First-principles data

When ReCoCu2AuGe (P1) is calculated with DFT-r2SCAN, the V/N is 14 Å3/atom.

When trigonal La2MoO6 (P-3c1) is calculated with SCAN, the V/N is 12 Å3/atom. As measured, La2MoO6 (I-42m) has a volume of 14.85 Å³/atom (diffraction).

When NiOs2O6 (P42/mnm) is calculated with DFT-r2SCAN, the V/N is 10 Å3/atom.

We ran r²SCAN+rVV10 on orthorhombic Ca2SnS4 (Pmn21) and found that its V/N is 26 Å3/atom.